Simulation summary

[PET-OMAD-S (machine-learned potential)] hexagonal V2WP3 in P-62c (remark: without LO-TO splitting): top optical phonon = 457 cm-1
[PET-MAD-S 1.6 (machine-learned potential)] B2 titanium nickelide, at a pressure of 9 GPa (remark: without LO-TO splitting): top optical phonon = 233 cm-1
[HSEsol] monoclinic Ti3SiO8 in C2/m, (001) plane strained biaxially by -1%: theoretical smallest direct gap = 3.029 eV
[revPBE+D3(BJ)] AgAuO in P4/mmm, at 2.5 GPa: lowest optical phonon at the zone centre (negative if imaginary) = -25.42 cm⁻¹
[PBE] tetragonal La2RuAlO6 in I4/m: lattice constant a = 5.489 Å, lattice constant c = 7.882 Å, density = 7.019 g/cm³, mean distance to the nearest neighbour = 2.037 Å, shortest distance from La to its first shell of neighbours = 2.493 Å, longest distance from La to its first shell of neighbours = 2.745 Å
[LDA] alpha-aluminium orthophosphate, uniaxially strained by +3% along [11-20]: volume = 12.4 Å³/atom; vs experiment: unstrained AlPO4 (P3121): volume = 12.86 Å³/atom (diffraction)
[PBEsol] monoclinic ordered Mg0.375Cd0.125Zn0.5O in Pm, uniaxially strained by +1% along [001]: volume = 12.4 Å³/atom
[PBEsol] hexagonal Gd2O3 in P-3m1, -3% uniaxial strain along [11-20], other dimensions held: net moment = 2.80 μB/atom
[r2SCAN] GST-124 (GeSb2Te4), two-dimensional (2D) nanosheet (remark: doubtful): ionization energy = 4.69 eV
[PET-MAD-S 1.6+D3(BJ) (machine-learned potential)] orthorhombic ordered Hf0.25Zr0.75O2 in Amm2, (001) plane strained biaxially by -1%: energy relative to the unstrained cell = 4.092 meV/atom, mean in-plane stress, positive in tension = -5.990 GPa
[MACE-MPA-0 (machine-learned potential)] spinel CuRh4FeS8: energy of formation = -0.43 eV/atom
[vdW-DF-C09] trigonal magnesium germanium nitride (MgGeN2) in P3m1: energy of formation = -0.64 eV/atom
[PBE+D3(BJ)] HfSSe in P3m1: shear modulus (Hill average) = 27.33 GPa, Young's modulus (Hill average) = 66.14 GPa, elastic constant C11 = 131.4 GPa, elastic constant C12 = 25.39 GPa, elastic constant C13 = 8.75 GPa
[GFN1-xTB (tight binding)] monoclinic Si2CGe in Cm: volume = 16.2 Å³/atom
[PW91] monoclinic HfZrNiP in P2_1/m: volume = 16.6 Å³/atom
[PBE] tetragonal YSc4Al2N7 in I4mm, (100) plane strained biaxially by -2.4%: lattice constant c = 30.42 Å, density = 4.547 g/cm³, mean distance to the nearest neighbour = 2.083 Å, shortest distance from N to its first shell of neighbours = 1.996 Å, longest distance from N to its first shell of neighbours = 2.376 Å, strain normal to the (100) plane = 1.261 %